Simulation summary

double perovskite calcium orthotellurate, H(O) center (site 2 of 3), 1 out of 24 by DFT-HSE06 → computed widest DOS gap near the Fermi level EF 2.692 eV, computed energy separation between the highest filled and lowest empty states 1.281 eV, net magnetic moment of the simulation cell (spin only) 1 Bohr magnetons, maximum site-projected spin moment 0.142 Bohr magnetons
sodium bifluoride (NaHF2) (Pnnm, orthorhombic), Mg(Na) center, 1 out of 8 by DFT-HSE06 → computed widest DOS gap near the Fermi level EF 8.841 eV, computed energy separation between the highest filled and lowest empty states 0.000 eV
ZrSSe (P3m1, trigonal) by HSE12s → computed widest DOS gap near the Fermi level EF 0.925 eV, computed energy separation between the highest filled and lowest empty states 0.925 eV [expt.: ZrSSe (alloy, P-3m1): band gap = 1.32 eV (optical absorption)]
stannite-type copper cadmium tin sulfide by DFT-PBEsol → computed widest DOS gap near the Fermi level EF 0.381 eV [expt.: band gap = 1.4 eV (tetragonal)]
Hg2Cd2SSe3 (R3m, rhombohedral), Se(S)^{×} center, calculated in a cell of 32 atoms by DFT-HSE06 → computed widest DOS gap near the Fermi level EF 0.502 eV, computed energy separation between the highest filled and lowest empty states 0.502 eV
ZnMg3Se4 (P-43m, cubic), Te(Se) center, doped with 12.5% tellurium by SOGGA → computed widest DOS gap near the Fermi level EF 1.706 eV, computed energy separation between the highest filled and lowest empty states 1.706 eV
SrSb2Se4 (Fdd2), Te substituting for Se (4-fold site), 1 in 16 by DFT-HSE06 → computed widest DOS gap near the Fermi level EF 1.703 eV, computed energy separation between the highest filled and lowest empty states 1.703 eV
h-tungsten trioxide (P6/mmm, hexagonal) by r2SCAN+SOC → computed widest DOS gap near the Fermi level EF 0.863 eV, computed energy separation between the highest filled and lowest empty states 0.863 eV [expt.: WO3 (hexagonal, P6/mmm): optical gap = 3.17 eV (nanostructure, hydrothermal nanosheet film grown with 20% ethanol, UV-Vis Tauc plot)]
CaIrO3-type magnesium metagermanate, Mn(Ge) center, 1 out of 6 by DFT-r2SCAN → computed widest DOS gap near the Fermi level EF 2.538 eV, computed energy separation between the highest filled and lowest empty states 2.538 eV [expt.: undoped MgGeO3 (Pbca): optical gap = 5.68 eV (polycrystal, 295 K, diffuse reflectance)]
AlGaBN3 (Cc, monoclinic), Va(B)^{×} center, calculated in a cell of 36 atoms by GW (G0W0@r2SCAN) (remark: doubtful: the cell, or its vacuum, may be too small for this result) → computed widest DOS gap near the Fermi level EF 1.930 eV, computed energy separation between the highest filled and lowest empty states 1.214 eV
HgAg2SiSe2Te2 (C2, monoclinic), Zn(Hg) center, 1 out of 4 by B1WC → computed widest DOS gap near the Fermi level EF 0.961 eV, computed energy separation between the highest filled and lowest empty states 0.961 eV
GeSi2 (Pmna, orthorhombic) by DFT-HSE06 (remark: doubtful) → computed widest DOS gap near the Fermi level EF 1.025 eV, computed energy separation between the highest filled and lowest empty states 1.025 eV
iron tetrachloride (FeCl4) (Cmmm, orthorhombic) by HISS → computed widest DOS gap near the Fermi level EF 1.011 eV, computed energy separation between the highest filled and lowest empty states 1.011 eV, maximum site-projected spin moment 2.399 Bohr magnetons
In4Al3P7 (R3m) by DFT-HSE06 → computed widest DOS gap near the Fermi level EF 1.810 eV, computed energy separation between the highest filled and lowest empty states 1.810 eV
Cd4MgSe5 (I-4, tetragonal), Sb(Se) center (next to 4 Cd), 1 out of 15 by HISS → computed widest DOS gap near the Fermi level EF 0.856 eV, computed energy separation between the highest filled and lowest empty states 0.699 eV, net magnetic moment of the simulation cell (spin only) 1 Bohr magnetons, maximum site-projected spin moment 0.347 Bohr magnetons
Sn2CaSrTe4 (P2/m, monoclinic), Ge(Sn) center (site 1 of 2), 1 out of 8 by DFT-r2SCAN → computed widest DOS gap near the Fermi level EF 1.357 eV, computed energy separation between the highest filled and lowest empty states 1.357 eV
Pb2GeBr6 (P-31m, trigonal), Va(Pb)^{×} center, calculated in a cell of 27 atoms by DFT-HSE06 → computed widest DOS gap near the Fermi level EF 2.638 eV, computed energy separation between the highest filled and lowest empty states 0.000 eV
ReTl2Cl6 (Fm-3m, cubic) by DD-r2SCANH (remark: not the ground state) → computed widest DOS gap near the Fermi level EF 3.752 eV, computed energy separation between the highest filled and lowest empty states 3.752 eV, maximum site-projected spin moment 2.695 Bohr magnetons
OsAgKCl6 (P312, trigonal) by HSEsol (remark: doubtful) → computed widest DOS gap near the Fermi level EF 1.641 eV
Al2In3P4Sb (Cm, monoclinic), In(Al)^{×} center (next to 3 P and 1 Sb), calculated in a cell of 30 atoms by DFT-HSE06 → computed widest DOS gap near the Fermi level EF 1.080 eV, computed energy separation between the highest filled and lowest empty states 1.080 eV
CuCaF5 (C2/c, monoclinic), O(F) center (site 1 of 3), doped with 10% oxygen by PBEsol+D3 (remark: not the ground state; doubtful: the moment doesn't fit the electron count, so bands are partly filled on this k-mesh) → computed widest DOS gap near the Fermi level EF 4.860 eV, computed energy separation between the highest filled and lowest empty states 0.000 eV
HfGe2Si3N8 (R-3m), neutral Si-on-Ge antisite, 28-atom cell by DFT-HSE06 → computed widest DOS gap near the Fermi level EF 2.561 eV, computed energy separation between the highest filled and lowest empty states 2.561 eV
AgScBaS2Se (Cmcm, orthorhombic) by vdW-DF2 → computed widest DOS gap near the Fermi level EF 1.093 eV, computed energy separation between the highest filled and lowest empty states 1.093 eV
HgAg2GeS2Se2 (C2, monoclinic), Au(Hg) center, 1 out of 4 by DFT-r2SCAN → computed widest DOS gap near the Fermi level EF 0.238 eV, computed energy separation between the highest filled and lowest empty states 0.000 eV
Cd7MgSe3Te5 (Cm, monoclinic), Va(Cd)^{×} center (site 2 of 5), calculated in a cell of 32 atoms by DFT-HSE06 → computed widest DOS gap near the Fermi level EF 1.546 eV, computed energy separation between the highest filled and lowest empty states 0.000 eV
GaIn3As4 (Pm, monoclinic), P(As) center (site 4 of 4), 1 out of 16 by DFT-HSE06 → computed widest DOS gap near the Fermi level EF 0.476 eV, computed energy separation between the highest filled and lowest empty states 0.476 eV [expt.: undoped GaIn3As4 (alloy, F-43m): band gap = 0.57 eV (13 K, photoluminescence)]
chalcopyrite zinc tin arsenide (I-42d, tetragonal), Ta(Zn) center, doped with 10% tantalum by DFT-HSE06 (remark: doubtful) → computed widest DOS gap near the Fermi level EF 0.362 eV [expt.: undoped ZnSnAs2 (I-42d): band gap = 0.7 eV (polycrystal, thermal gap from Arrhenius slope of high-temperature conductivity)]
KIBr6 (C2/m, monoclinic), Br(I)^{×} center, calculated in a cell of 40 atoms by DFT-PBEsol → computed widest DOS gap near the Fermi level EF 1.051 eV, computed energy separation between the highest filled and lowest empty states 1.051 eV
TlSe-type GaInTe2 by r2SCANh → computed widest DOS gap near the Fermi level EF 0.408 eV, computed energy separation between the highest filled and lowest empty states 0.408 eV
TiAlScO5 (Cmc2_1, orthorhombic), P(O) center (site 1 of 5), 1 out of 30 by DFT-HSE06 → computed widest DOS gap near the Fermi level EF 2.104 eV, computed energy separation between the highest filled and lowest empty states 2.104 eV, net magnetic moment of the simulation cell (spin only) 1 Bohr magnetons, maximum site-projected spin moment 0.559 Bohr magnetons
SnZrBa2O6 (Fm-3m, cubic) by evGW@r2SCAN → computed widest DOS gap near the Fermi level EF 6.494 eV, computed energy separation between the highest filled and lowest empty states 6.494 eV [expt.: BaZr0.5Sn0.5O3 (alloy, Pm-3m): band gap = 4.2 eV (UV-vis diffuse reflectance at room temperature)]
Te2As2S, two-dimensional (2D) nanosheet by DFT-HSE06 (remark: doubtful: the k-points may have missed a band edge, or a crossing of bands) → computed widest DOS gap near the Fermi level EF 0.399 eV, computed energy separation between the highest filled and lowest empty states 0.399 eV